PET-OMat-S+D3(BJ) (machine-learned potential) run on ordered In0.75Ga0.25Se0.5S0.5 [P3m1], under biaxial strain of -1.5% in the (0001) plane finished: volume = 26.1 Å³ per atom
PET-MAD-S 1.6+D3(BJ) (machine-learned potential) run on Bi3SbSeTe5 [Pm], -2.4% axial strain in the [100] direction finished: volume = 33.1 Å³ per atom
SevenNet-0 (machine-learned potential) run on Ga2Ir2Y3Sb2 [C2/m], +0.5% axial strain in the [001] direction finished: volume = 21.5 Å³ per atom
optB88-vdW run on Ge2SbAsTe5 [P3m1] finished: volume = 30.6 Å³ per atom
PET-MAD-S 1.6 (machine-learned potential) run on AlSc2YN4 [I4/mmm], -2.4% axial strain in the [001] direction finished: volume = 11.5 Å³ per atom
GGA-PBEsol run on Si5GeSb8 [Pm], +3% uniaxial strain along [100] finished: volume = 31.9 Å³ per atom
MACE-MPA-0 (machine-learned potential) run on Y2ScInN4 [R3m], at 8 GPa finished: volume = 12.9 Å³ per atom
PET-MAD-S 1.6 (machine-learned potential) run on InSbO2S2 [Cmmm] finished: volume = 17.4 Å³ per atom
GGA-PBE run on Pt2Si [P63/mmc], at p = 3 GPa finished: volume = 14.9 Å³ per atom; vs lab value: Pt2Si (I4/mmm) at ambient pressure: volume = 15.49 Å³/atom (diffraction)
GGA-PBE run on AgLi4F5 [R-3m], under biaxial strain of +2% in the (0001) plane finished: volume = 9.9 Å³ per atom
GGA-PBEsol run on ordered FeGe0.5Si0.5 [P-6m2], under biaxial strain of +2% in the (0001) plane finished: volume = 13.5 Å³ per atom
GGA-PBE run on rutile-type IrO2 finished: volume = 11.0 Å³ per atom; vs lab value: volume = 10.68 Å³/atom (diffraction)